Calculated properties

Calculations on Sr-site Pb (PbSr) in SrSiO₃ in Pm3̄m (1-in-8 replacement) with DD-PBE0 yield a theoretical largest energy gap near the Fermi level of 5.338 eV and a theoretical energy gap between occupied and unoccupied states of 5.338 eV.

Calculations on a neutral Ag-on-P antisite (AgP) in NaAg₂PS₄ in I4̄2m (32 atoms per supercell) with hybrid DFT (HSE06) yield a theoretical largest energy gap near the Fermi level of 1.579 eV and a theoretical energy gap between occupied and unoccupied states of 0.000 eV.

Calculations on ordered Cd₀.₄Zn₀.₆S in Cm with r2SCAN0 yield a theoretical largest energy gap near the Fermi level of 3.588 eV and a theoretical energy gap between occupied and unoccupied states of 3.588 eV.

Experiment gives undoped In2S3 (beta, tetragonal, I41/amd) a band gap of 2.0 eV (single crystal, optical absorption). Calculations on neutral interstitial H (Hᵢ) in In₂S₃ (indium sulfide) in Cm (35 atoms per supercell) with hybrid DFT (HSE06) yield a theoretical largest energy gap near the Fermi level of 1.821 eV and a theoretical energy gap between occupied and unoccupied states of 0.000 eV.

With DFT (r2SCAN), we obtain for Ti substituting for Y (5-fold site) in La2Y2Sc2O9 in Cm (1 in 4) a theoretical largest energy gap near the Fermi level of 3.052 eV and a theoretical energy gap between occupied and unoccupied states of 0.504 eV.

Calculations on In2GaAlAs4 in I-42m with PBEsol+D3(BJ) yield a theoretical largest energy gap near the Fermi level of 0.234 eV and a theoretical energy gap between occupied and unoccupied states of 0.234 eV.

With hybrid DFT (HSE06), we obtain for Ga substituting for Zn in Mg3Cd2ZnS6 in P3m1 (1 in 4) (remark: doubtful) a theoretical largest energy gap near the Fermi level of 1.915 eV, a total magnetization of the cell of 0.500 μB and a largest local spin magnetic moment μ_spin of 0.172 μB.

Calculations on GaPSe₄ in P4̄2c with HSE06+D3(BJ) yield a theoretical largest energy gap near the Fermi level of 2.367 eV and a theoretical energy gap between occupied and unoccupied states of 2.367 eV.

With DD-RSH-CAM, we obtain for a neutral vacant Lu site (VLu) (site 2 of 2) in Lu₂TaNbO₈ (lutetium tantalum niobium oxide) in P2 (24 atoms per supercell) (remark: doubtful) a theoretical largest energy gap near the Fermi level of 3.198 eV.

Calculations on Rb₆Ag₆SbSe₁₇ in C2 with DFT (r2SCAN) yield a theoretical largest energy gap near the Fermi level of 0.621 eV and a theoretical energy gap between occupied and unoccupied states of 0.621 eV.

With hybrid DFT (HSE06), we obtain for Sb-site As (AsSb) (site 1 of 3) in BiSb₃S₆ in P2₁/m (doped with 5.56% arsenic) a theoretical largest energy gap near the Fermi level of 1.508 eV and a theoretical energy gap between occupied and unoccupied states of 1.508 eV.

As measured, SiSe2 (phase not stated) has a band gap of 2.4 eV. With TASK, we obtain for SiSe₂ in Ibam a theoretical largest energy gap near the Fermi level of 3.230 eV and a theoretical energy gap between occupied and unoccupied states of 3.230 eV.

Calculations on S substituting for O (site 7 of 9) in Y2Sc4O9 in Cm (11.1% S) with r2SCAN+SOC yield a theoretical largest energy gap near the Fermi level of 2.416 eV and a theoretical energy gap between occupied and unoccupied states of 2.416 eV.

With hybrid DFT (HSE06), we obtain for a neutral S-on-Te antisite (STe) in HgZn₂S₂Te in P3m1 (24 atoms per supercell) a theoretical largest energy gap near the Fermi level of 0.983 eV and a theoretical energy gap between occupied and unoccupied states of 0.983 eV.

When AlSb (F-43m) is measured, the band gap is 1.6 eV (zincblende, 0 K). Calculations on AlSb (aluminum antimonide) with DFT-LDA yield a theoretical largest energy gap near the Fermi level of 1.179 eV and a theoretical energy gap between occupied and unoccupied states of 1.179 eV.

With DFT (r2SCAN), we obtain for O-site N (NO) in FrYO₂ (francium yttrium oxide) in P6₃/mmc (1-in-16 replacement) a theoretical largest energy gap near the Fermi level of 1.315 eV and a theoretical energy gap between occupied and unoccupied states of 0.996 eV.

With DFT (PBEsol), we obtain for Mg₃Cd₃S₄Te₂ in Cm a theoretical largest energy gap near the Fermi level of 0.808 eV and a theoretical energy gap between occupied and unoccupied states of 0.808 eV.

With DD-r2SCANH, we obtain for a neutral Sn interstitial in PbTi2SnO6 in Amm2 (30-atom cell) (remark: doubtful) a theoretical largest energy gap near the Fermi level of 1.079 eV.

With LC-ωPBE, we obtain for Cd4Zn4SSe7 in P3m1 a theoretical largest energy gap near the Fermi level of 6.287 eV and a theoretical energy gap between occupied and unoccupied states of 6.287 eV.

Measurements on undoped CuGaTe2 (chalcopyrite, I-42d) find a band gap of 1.23 eV. Calculations on Mg substituting for Cu in chalcopyrite CuGaTe2 in I-42d (under +2% of biaxial strain in the (001) plane, 1 in 8) with DFT (r2SCAN) yield a theoretical largest energy gap near the Fermi level of 0.640 eV and a theoretical energy gap between occupied and unoccupied states of 0.000 eV.

Calculations on a neutral Se-on-Cu antisite (SeCu) (next to 1 Cu, 2 S, 2 Se and 2 Zr) in Cu₂ZrSSeTe in P1̄ (24 atoms per supercell) with rVV10 (remark: doubtful: the moment doesn't fit the electron count, so bands are partly filled on this k-mesh) yield a theoretical largest energy gap near the Fermi level of 0.399 eV and a theoretical energy gap between occupied and unoccupied states of 0.000 eV.

Calculations on a neutral In-on-Al antisite (InAl) in In₂Al₂PAs₃ in P4̄m2 (32 atoms per supercell) with DFT (r2SCAN) yield a theoretical largest energy gap near the Fermi level of 1.337 eV and a theoretical energy gap between occupied and unoccupied states of 1.337 eV.

Calculations on SrTe₃ (strontium telluride) in P4̄2₁m with hybrid DFT (HSE06) yield a theoretical largest energy gap near the Fermi level of 1.282 eV and a theoretical energy gap between occupied and unoccupied states of 1.282 eV.

Experiment gives undoped SrHfO3 (cubic perovskite, Pm-3m) a band gap of 6.1 eV. Calculations on Sr-site Ba (BaSr) (8-fold site) in SrHfO₃ (strontium hafnium oxide) in Cmcm (1-in-8 replacement) with TASK yield a theoretical largest energy gap near the Fermi level of 5.363 eV and a theoretical energy gap between occupied and unoccupied states of 5.363 eV.

Calculations on Tl-site Zn (ZnTl) in MgTlF₃ fluoroperovskite (1-in-8 replacement) with r2SCAN0 (remark: doubtful) yield a theoretical largest energy gap near the Fermi level of 3.041 eV.

With rev-vdW-DF2, we obtain for Se-site I (ISe) (site 7 of 9) in ordered HfS₀.₂Se₁.₈ in P1 (1-in-18 replacement) a theoretical largest energy gap near the Fermi level of 0.452 eV and a theoretical energy gap between occupied and unoccupied states of 0.000 eV.

With HISS, we obtain for CuBiHfS₄ (copper bismuth hafnium sulfide) in Imma a theoretical largest energy gap near the Fermi level of 1.561 eV and a theoretical energy gap between occupied and unoccupied states of 1.561 eV.

Calculations on Al-site Ni (NiAl) (site 2 of 3) in Al₄CO₄ in Cmc2₁ (1-in-24 replacement) with hybrid DFT (HSE06) yield a theoretical largest energy gap near the Fermi level of 2.543 eV, a theoretical energy gap between occupied and unoccupied states of 2.543 eV, a total magnetization of the cell of 3 μB and a largest local spin magnetic moment μ_spin of 1.921 μB.

Calculations on Te-site Bi (BiTe) (site 2 of 2) in Pb₄SnSe₂Te₃ in C2/m (1-in-9 replacement) with hybrid DFT (HSE06) (remark: doubtful: the cells may differ in a second way, such as a distortion that only some of them made, so their differences needn't come from the stated change) yield a theoretical largest energy gap near the Fermi level of 0.632 eV.

Calculations on a neutral O interstitial in HfTi2SnS8 in P3m1 (36-atom cell) with HSE06+D3(BJ) (remark: doubtful: the cells may differ in a second way, such as a distortion that only some of them made, so their differences needn't come from the stated change) yield a theoretical largest energy gap near the Fermi level of 1.435 eV and a theoretical energy gap between occupied and unoccupied states of 1.435 eV.

With hybrid DFT (HSE06), we obtain for Cd-site Tl (TlCd) (next to 4 Se) in Mg₂Cd₂Se₃Te in Cm (1-in-8 replacement) (remark: doubtful: a hybrid seldom loses a moment, so this one has probably kept a false state from its start) a theoretical largest energy gap near the Fermi level of 1.380 eV, a theoretical energy gap between occupied and unoccupied states of 0.000 eV, a total magnetization of the cell of 0.000 μB and a largest local spin magnetic moment μ_spin of 0.000 μB.

Calculations on a neutral Te vacancy (next to 2 Cd and 2 Pb) in PbCd5S3Te3 in Cm (36-atom cell) with DFT (PBEsol) yield a theoretical largest energy gap near the Fermi level of 0.681 eV and a theoretical energy gap between occupied and unoccupied states of 0.681 eV.